Computed values

## TiSn₂ [Fddd]
r2SCAN meta-GGA results
volume: 22 Å³/atom

## strontium metatantalate [C2/c]
r²SCAN+rVV10 results
volume: 13 Å³/atom
lab value: SrTa2O6 (Pnma): volume = 13.12 Å³/atom (diffraction)

## VCo [Pm-3m]
r2SCAN meta-GGA results
volume: 12 Å³/atom

## Cu₂MgIn₂S₅ [Cm]
HSE06 hybrid DFT results
volume: 22 Å³/atom

## Hf₄CO [R-3m]
r²SCAN+rVV10 results
volume: 16 Å³/atom

## Ca₄Au [C2/m]
r2SCAN meta-GGA results
volume: 35 Å³/atom

## ordered Cd₀.₅Zn₀.₅Sb [P2₁2₁2₁]
r2SCAN meta-GGA results
volume: 27 Å³/atom

## sodium silicide [C2/c]
r2SCAN meta-GGA results
volume: 24 Å³/atom
lab value: volume = 24.23 Å³/atom (293 K, diffraction)

## wurtzite-derived zinc titanium nitride
HSE06+D3 results
volume: 12 Å³/atom

## Ca₂AsBr [R-3m]
r²SCAN+rVV10 results
volume: 28 Å³/atom

## lanthanum orthoantimonate [Pbcn]
HSE06 hybrid DFT results
volume: 15 Å³/atom

## NaInP₂Se₆ [Fdd2]
r2SCAN meta-GGA results
volume: 29 Å³/atom